Calculated properties

Within TM, substitutional nickel on the platinum site (6-fold site) in Pt₃Se₄ [No. 141] (1/12 substitution) (remark: doubtful: it includes the strain energy of another functional's geometry) is found to have a substitutional energy of -0.13 eV.
Within PBEsol+SOC, Co₃CuAl₄ [No. 10] is found to have a calculated bandgap of 0.00 eV.
In the lab, TiTe2 (1T-CdI2 type, P-3m1) shows a work function of 5.5 eV ((001) face, very-low-energy electron diffraction). Within DFT-LDA, a sheet of 1T-TiTe2 [P-3m1] (2 layers) is found to have an electron work function of 5.11 eV.
Experimentally, MnAlGe (P4/nmm) has an ordered moment of 1.7 μB (Cu2Sb type, for Mn, M(I) site). Within r2SCAN+rVV10, Cu2Sb-type MnAlGe is found to have a density of states within about 0.4 eV of the Fermi energy of 0.335 states/eV per atom, a spin polarization near E_F of 33.68 % and a maximum local spin moment of 2.581 Bohr magnetons.
Within AM05, CaZn₂GaSi [No. 119] is found to have a density of states within about 0.4 eV of the Fermi energy of 0.256 states/eV per atom.
Within r2SCAN meta-GGA, the (112̄0) facet of CeAl₂Ge₂ [No. 164] (t_film = 8.5 Å) (remark: doubtful: it includes the strain energy of another functional's geometry) is found to have a surface energy per unit area of 0.96 J/m².
Within r2SCAN meta-GGA, Ga₂AlAs₃ [No. 22] is found to have a calculated bandgap of 0.00 eV.
When undoped CuAlTe2 (chalcopyrite, I-42d) is measured, the band gap is 2.06 eV (300 K). Substitutional germanium on the aluminum site in CuAlTe₂ [No. 122] (1/8 substitution) was studied in HSE06 hybrid DFT, where its calculated largest energy gap near the Fermi level equals 0.894 eV and its calculated HOMO-LUMO energy gap ΔE_HL equals 0.000 eV.